First-principles data

ZrNi6Ge3Si3 (space group P-6m2) / PET-OMat-S (machine-learned potential) / atomic volume 13.0 Å³ per atom
Mo4AlC3 (space group P63/mmc), +1.5% uniaxial strain along [11-20] / r²SCAN / atomic volume 12.2 Å³ per atom
PtCo₃GeSi₃ (space group Pm, no. 6) / PBE / atomic volume 13.1 Å³ per atom
Ti₂Nb₃CrN₆ (space group P3m1, no. 156), [112̄0] axis strained uniaxially by +2% / PET-OMat-S (machine-learned potential) / atomic volume 10.2 Å³ per atom
Cs₂SnF₆ (space group Fm3̄m, no. 225) / PBEsol / atomic volume 21.2 Å³ per atom
orthorhombic LiInSe₂ / CHGNet 0.3.0 (machine-learned potential) / atomic volume 27.2 Å³ per atom
cubic perovskite KNbO₃, (001) biaxial strain, ε = +2% / PBE / atomic volume 13.5 Å³ per atom; vs experiment: unstrained KNbO3 (P4mm): volume = 12.98 Å³/atom (diffraction)
LiBiV4O12 (space group P-1), at 7.5 GPa / PBEsol / atomic volume 10.9 Å³ per atom